r²SCAN run on Ag₂CO₃ (space group Pm, monoclinic) finished: formation energy = -0.8 eV per atom [lab value: Ag2CO3 (P21/m): formation enthalpy -505.8 kJ/mol (powder, 298 K, standard thermochemical value)]